Simulation summary

When Sr2SnS3F2 (No. 62) is calculated with optB88-vdW, the enthalpy of formation is -2.37 eV atom⁻¹.

We ran revPBE+D3 on bismuthinite (Bi2S3) (Pnma) (remark: the highest of several in any direction) and found that its LO(Γ) frequency is 298 cm⁻¹.

In experiments on Bi4Si3O12 (I-43d), the optical gap is 4.35 eV (single crystal, transmission cut-off wavelength). When eulytite (Bi4Si3O12) is calculated with BEEF-vdW, the computed direct band gap is 4.08 eV.

As measured, CsBiGeS4 (P21/c) has a volume of 28.72 Å³/atom (153 K, diffraction). We ran DFT-HSE06 on CsBiGeS4 (No. 14) and found that its atomic volume is 30.6 Å³/atom.